Calculated properties

With PBEsol, we obtain for rhombohedral ordered In0.75Al0.25As (space group R3m, no. 160) a volume of 27 Å³/atom.
Calculations on Lu2Mn6Rh3C6 (space group P6/mmm) with PBE yield a volume of 12 Å³/atom.
With PBEsol, we obtain for orthorhombic ordered Mg0.25Zn0.75Cl2 (space group Immm, no. 71) a volume of 21 Å³/atom.
Calculations on orthorhombic zirconium nickel germanide ZrNiGe2 (space group Pmn2_1, no. 31) (biaxially strained by +0.5% in the (001) plane) with PBE yield a volume of 17 Å³/atom.
Calculations on cubic Na3SbO3 (space group I-43m, no. 217) (9 GPa) with MACE-MPA-0 (machine-learned potential) yield a volume of 14 Å³/atom.
Calculations on trigonal Ga2InB3As6 (space group P3m1, no. 156) with LDA yield a volume of 16 Å³/atom.
Calculations on trigonal Mg2SiO4 (space group P-3m1, no. 164) with LDA yield a volume of 10 Å³/atom. When Mg2SiO4 (Pnma) is measured, the volume is 10.33 Å³/atom (298 K, diffraction).
With PET-OMat-S (machine-learned potential), we obtain for orthorhombic calcium ruthenium oxide Ca2RuO4 (space group Cmce, no. 64) (biaxially strained by -2% in the (001) plane) a volume of 12 Å³/atom. In the lab, unstrained Ca2RuO4 (Pbca) shows a volume of 12.69 Å³/atom (diffraction).
Calculations on zuktamrurite (FeP2) (biaxially strained by +1.5% in the (001) plane) with LDA yield a volume of 12 Å³/atom.
With PET-OMAD-S (machine-learned potential), we obtain for monoclinic ordered In0.2Al0.8P0.5Sb0.5 (space group Cm, no. 8) (+3% uniaxial deformation along [010]) a volume of 26 Å³/atom.
With LDA, we obtain for BaGeO2S (space group P4/mmm) (at 10 GPa) a volume of 14 Å³/atom.
Calculations on Pb2CdS2Se (space group P3m1) with PET-OMAD-S (machine-learned potential) yield a volume of 24 Å³/atom.
Calculations on Ni (space group Fm-3m) with LDA yield a volume of 10 Å³/atom. As measured, it has a volume of 10.94 Å³/atom (diffraction).
Calculations on orthorhombic gallium aluminum arsenide Ga2AlAs3 (space group Imm2, no. 44) (-1.6% uniaxial deformation along [010]) with PBEsol+D3(BJ) yield a volume of 22 Å³/atom.
With PET-OMat-S (machine-learned potential), we obtain for trigonal lanthanum iron oxide LaFeO3 (space group P3m1, no. 156) a volume of 14 Å³/atom. Experiment gives LaFeO3 (Pnma) a volume of 12.14 Å³/atom (275 K, diffraction).
With PET-OMat-S (machine-learned potential), we obtain for orthorhombic MnFePdNi5 intermetallic (space group Amm2, no. 38) (biaxially strained by -3% in the (001) plane) a volume of 11 Å³/atom.
With SevenNet-0 (machine-learned potential), we obtain for monoclinic ordered Ge0.5Sn0.5O2 (space group P2_1/m, no. 11) a volume of 13 Å³/atom.
With r2SCAN+SOC, we obtain for δ-WN (space group P-6m2, no. 187) a volume of 10 Å³/atom. In experiments on it, the volume is 10.23 Å³/atom (diffraction).
With rigid-ion Morse (force field), we obtain for rhombohedral calcium zinc iron oxide CaZnFe4O8 (space group R3m, no. 160) a volume of 11 Å³/atom.
With GFN1-xTB (tight binding), we obtain for In3Ga2P5 (space group I-4m2) (+2.4% uniaxial strain along [100]) a volume of 25 Å³/atom.
With SevenNet-l3i5 (machine-learned potential), we obtain for Ge3Si2C (space group I-4m2) a volume of 18 Å³/atom.
Calculations on tetragonal barium lead tin oxide Ba2PbSnO6 (space group P4/mmm, no. 123) with MACE-MPA-0 (machine-learned potential) yield a volume of 16 Å³/atom.
Calculations on tetragonal cadmium fluoride CdF2 (space group P4_2/mnm, no. 136) with PBEsol yield a volume of 15 Å³/atom. As measured, CdF2 (Fm-3m) has a volume of 13.03 Å³/atom (diffraction).
Calculations on monoclinic In3PAsBi (space group Pm, no. 6) (biaxially strained by +1.6% in the (001) plane) with SevenNet-0 (machine-learned potential) yield a volume of 32 Å³/atom.